At the r²SCAN+U+rVV10 level, Sr3Pb3Cu3O8Cl (space group Pm) shows a mean atomic volume of 16.0 Å^3/atom.
At the r²SCAN+rVV10 level, β-AlLiH<sub>4</sub> shows a mean atomic volume of 8.8 Å^3/atom. Experimentally, AlLiH4 (P21/c) has a volume of 11.47 Å³/atom (diffraction).
At the DFT-r2SCAN level, Al<sub>2</sub>Pt<sub>2</sub>Pd (space group P4/mbm, no. 127) shows a mean atomic volume of 15.0 Å^3/atom.
According to DFT-r2SCAN, AgCaP (space group P4/nmm, no. 129) has a mean atomic volume of 20.5 Å^3/atom. In experiments on AgCaP (P-62m), the volume is 19.93 Å³/atom (diffraction).
According to DFT-r2SCAN, CuZrAs<sub>2</sub> (space group P4/nmm, no. 129) has a mean atomic volume of 16.9 Å^3/atom.
According to DFT-r2SCAN, Sn<sub>3</sub>Ag<sub>4</sub>Sr<sub>2</sub>Sb (space group P-4m2, no. 115) has a mean atomic volume of 25.8 Å^3/atom.
At the r²SCAN+rVV10 level, FeNbTe5 (space group Cmcm) shows a mean atomic volume of 27.2 Å^3/atom.
At the r²SCAN+rVV10 level, CmBr<sub>4</sub> (space group P-1, no. 2) shows a mean atomic volume of 32.7 Å^3/atom.
At the DFT-r2SCAN level, GaCo<sub>14</sub>Fe (space group Cmmm, no. 65) shows a mean atomic volume of 11.2 Å^3/atom.
At the DFT-r2SCAN level, Ir<sub>4</sub>ScY (space group F-43m, no. 216) shows a mean atomic volume of 17.2 Å^3/atom.
At the DFT-r2SCAN level, PtVTi<sub>2</sub>N (space group P4/mmm, no. 123) shows a mean atomic volume of 13.2 Å^3/atom.
According to r²SCAN+rVV10, LaTlSeS (space group R3m, no. 160) has a mean atomic volume of 30.3 Å^3/atom.
At the DFT-r2SCAN level, ZrHf<sub>3</sub>Sb<sub>2</sub>As<sub>2</sub> (space group P3m1, no. 156) shows a mean atomic volume of 21.8 Å^3/atom.
According to DFT-r2SCAN, CeS<sub>2</sub>H<sub>2</sub>Cl (space group P2<sub>1</sub>/m, no. 11) has a mean atomic volume of 19.2 Å^3/atom.
At the DFT-r2SCAN level, CdP3 (space group Pmmn) shows a mean atomic volume of 21.2 Å^3/atom.
According to r²SCAN+rVV10, Y6BiSb2Se3 (space group C2/m) has a mean atomic volume of 26.8 Å^3/atom.
According to DFT-r2SCAN, AuMg<sub>11</sub>Y (space group C2/m, no. 12) has a mean atomic volume of 22.4 Å^3/atom.
At the r²SCAN+U level, CrCoO<sub>4</sub> (space group I4<sub>1</sub>md, no. 109) shows a mean atomic volume of 9.0 Å^3/atom. Measurements on CrCoO4 (Cmcm) find a volume of 11.92 Å³/atom (diffraction).
At the r²SCAN+rVV10 level, PuNBr (space group P4/nmm) shows a mean atomic volume of 20.1 Å^3/atom.
At the DFT-r2SCAN level, SrCu4Ag8 (space group I4/mmm) shows a mean atomic volume of 17.0 Å^3/atom.
At the r²SCAN+rVV10 level, C<sub>8</sub>N<sub>2</sub>F<sub>4</sub> (space group P2<sub>1</sub>2<sub>1</sub>2<sub>1</sub>, no. 19) shows a mean atomic volume of 12.5 Å^3/atom. When it is measured, the volume is 13.27 Å³/atom (100 K, diffraction).
At the r²SCAN+rVV10 level, C10H11CrNO2 (space group P21/m) shows a mean atomic volume of 9.8 Å^3/atom.
According to DFT-r2SCAN, Pt<sub>2</sub>Ni (space group C2/m, no. 12) has a mean atomic volume of 14.0 Å^3/atom.
According to r²SCAN+U, Ba4MnTa3O12 (space group Im-3m) has a mean atomic volume of 13.9 Å^3/atom.
According to r²SCAN+rVV10, CdNa<sub>3</sub>Rb<sub>3</sub>I<sub>8</sub> (space group R-3m, no. 166) has a mean atomic volume of 41.3 Å^3/atom.
According to r²SCAN+rVV10, CuLaTe<sub>2</sub> (space group P2/m, no. 10) has a mean atomic volume of 30.2 Å^3/atom.
According to DFT-r2SCAN, Ga<sub>5</sub>Cu (space group P2<sub>1</sub>/m, no. 11) has a mean atomic volume of 17.4 Å^3/atom.
At the r²SCAN+rVV10 level, InPS<sub>4</sub> (space group P-42c, no. 112) shows a mean atomic volume of 26.0 Å^3/atom. Experiment gives InPS4 (I-4) a volume of 23.87 Å³/atom (diffraction).
At the DFT-r2SCAN level, Mg<sub>11</sub>Sr (space group I4<sub>1</sub>/amd, no. 141) shows a mean atomic volume of 25.4 Å^3/atom.
According to DFT-r2SCAN, InMg<sub>2</sub>Sc (space group P4/mmm, no. 123) has a mean atomic volume of 22.0 Å^3/atom.
According to DFT-r2SCAN, Sc<sub>4</sub>AsTe<sub>2</sub>S (space group P2/m, no. 10) has a mean atomic volume of 22.1 Å^3/atom.
At the DFT-r2SCAN level, CdTlNaF<sub>6</sub> (space group P4<sub>2</sub>nm, no. 102) shows a mean atomic volume of 15.2 Å^3/atom.